Computed values

1. Sr2HfZrF12 (space group C222), on the lattice of Ba2HfZrF12: DFT (PBEsol) (remark: doubtful) hole effective mass (harmonic mean over directions) 3.046 m_e
2. NpSn3 (space group Pm-3m): r2SCAN meta-GGA volume 25.9 Å3/atom; vs measured: volume = 24.77 Å³/atom (diffraction)
3. CdLa2MnO6 (space group R-3): r2SCAN+rVV10 incompressibility 159 GPa
4. C9H7N3OTe (space group P-1): rVV10 min. optical phonon freq. at Γ (imag. as negative) 43.64 cm^-1